{"compound": "HfRh3", "space_group": "Pm-3m", "method": "r2SCAN+rVV10", "V/N [A^3/atom]": 14.9, "experimental value": "volume 14.96 Å³/atom (diffraction)"}
{"compound": "LiMgSn", "space_group": "P63/mmc", "system": "on the lattice of LiHgSn", "method": "LDA (VWN)", "theoretical energy gap [eV]": 0.00}
{"compound": "PtPdNi2Si4", "space_group": "Pm", "system": "+2% biaxial strain in the (100) plane", "method": "DFT-PBE", "mean density of states in a window of roughly ±0.2 eV centred on EF [states/eV per atom]": 0.300, "total energy per atom referenced to zero strain [meV/atom]": 9.132, "⟨σ∥⟩ (tension positive) [GPa]": 5.149}
{"compound": "Nb2S5", "space_group": "C2/m", "method": "SevenNet-l3i5 (machine-learned potential)", "GH [GPa]": 8.42, "Young's modulus E in the Hill approximation [GPa]": 22.28}
{"compound": "InAl", "space_group": "Pm-3m", "method": "DFT-PBEsol", "remark": "doubtful", "average Fermi velocity [10⁵ m/s]": 14.42}
{"compound": "MoTi", "space_group": "Pm-3m", "system": "on the lattice of NbTi", "method": "DFT-PBE", "mean density of states in a window of roughly ±0.2 eV centred on EF [states/eV per atom]": 1.921, "average Fermi velocity [10⁵ m/s]": 3.898, "GH [GPa]": 7.16, "Young's modulus E in the Hill approximation [GPa]": 21.05, "elastic stiffness constant C11 [GPa]": 147.0, "elastic stiffness constant C12 [GPa]": 100.6}
{"compound": "MoSSe", "system": "sheet, +1.2% biaxial strain in its plane", "method": "HSE06@PBE", "theoretical min. direct gap [eV]": 2.110}
{"compound": "CuAlSSe", "space_group": "Pmm2", "method": "PET-MAD-S 1.6 (machine-learned potential)", "remark": "without LO-TO splitting", "ω_max(Γ) [cm-1]": 425}
{"compound": "Pb3HfTi2O9", "space_group": "Cmmm", "method": "DFT-PBEsol", "remark": "without LO-TO splitting", "ω_max(Γ) [cm-1]": 803}
{"compound": "CaGa4O7", "space_group": "C2/c", "system": "+1% biaxial strain in the (001) plane", "method": "DFT-PBE", "V/N [A^3/atom]": 14.2, "experimental value": "unstrained CaGa4O7 (C2/c): volume 13.36 Å³/atom (diffraction)"}
{"compound": "BaCaCu2Se4", "space_group": "P4/mmm", "method": "DFT-PBE", "K0 [GPa]": 44}
{"compound": "YAlO3 (yttrium orthoaluminate)", "space_group": "R32", "method": "hybrid DFT (HSE06)", "theoretical energy gap [eV]": 5.94}
{"compound": "Ge3Si3N8", "space_group": "P31c", "system": "+3% biaxial strain in the (0001) plane", "method": "DFT (r2SCAN)", "V/N [A^3/atom]": 11.8}
{"compound": "TaVO5", "space_group": "C2/m", "system": "+2% biaxial strain in the (001) plane", "method": "GLLB-SC", "theoretical min. direct gap [eV]": 2.897}
{"compound": "W2Se3S", "system": "2D sheet, +3% uniaxial strain along a shortest lattice vector, other dimensions held", "method": "HSE06@PBE", "valence band maximum below the vacuum level [eV]": 5.42}
{"compound": "In3Ga2P4As", "space_group": "R3m", "system": "at 2 GPa", "method": "DFT-PBEsol", "lattice constant a [Å]": 4.027, "length of lattice vector c [Å]": 49.44, "density ρ [g/cm^3]": 4.899, "average nearest-neighbour interatomic distance [Å]": 2.418, "shortest As–neighbor distance in the first coordination shell [Å]": 2.453, "longest center-to-vertex distance in the As coordination polyhedron [Å]": 2.604}